First-principles data

As measured, TiO2 (I41/amd) has a highest zone-centre phonon of 639 cm⁻¹ (anatase, powder, Raman). r²SCAN predicts that anatase titanium(IV) oxide (I4<sub>1</sub>/amd, no. 141) (remark: without LO-TO splitting) has a highest Γ-point phonon frequency of 638 cm⁻¹.
r²SCAN predicts that AlB2N3 (P63mc) (at 8 GPa) (remark: without LO-TO splitting) has a highest Γ-point phonon frequency of 1284 cm⁻¹.